First-principles data

| Crystal | Symmetry | Case | Functional | Result | measured |
|---|---|---|---|---|---|
| low cristobalite (SiO$_2$) | - | -1% biaxial strain in the (100) plane | r²SCAN | strain energy per atom 0.774 meV atom⁻¹; average of the two in-plane principal stresses (tension taken as positive) -0.441 GPa | - |
| CaPtSiGe$_2$ | I4mm | +2.4% biaxial strain in the (110) plane | SCAN+rVV10 | average DOS within approximately ±0.2 eV of the Fermi level 0.297 states/eV per atom; strain energy per atom 9.341 meV atom⁻¹; average of the two in-plane principal stresses (tension taken as positive) 3.489 GPa | - |
| Mg$_4$SnSiO$_8$ | F-43m | - | r²SCAN | atomic volume 10.4 Å^3/atom | - |
| InGa$_2$AlSb$_4$ | P-42m | +2% biaxial strain in the (001) plane, other dimensions held | evGW@r2SCAN | theoretical E$_g$^dir 0.585 eV | - |
| LaIrSiC | P4/nmm | - | PBEsol | ρ(300 K) 28.4 micro-ohm cm | - |
| SrMgPtGe2 | I-4m2 | +1.5% biaxial strain in the (001) plane | HSE12 | frequency of the lowest Γ-point optical mode (negative values denote imaginary frequencies) 68.30 cm-1 | - |
| Nb$_4$VN$_5$ | Amm2 | - | PBEsol | θ$_D$ from elastic constants 811.2 K | - |
| MnGaGe | P4/nmm | -0.8% uniaxial strain along [100] | r²SCAN | total magnetic moment per atom 1.01 μB/atom | unstrained MnGaGe (P4/nmm): saturation moment per atom = 0.5533 μB (4.2 K, saturation magnetization) |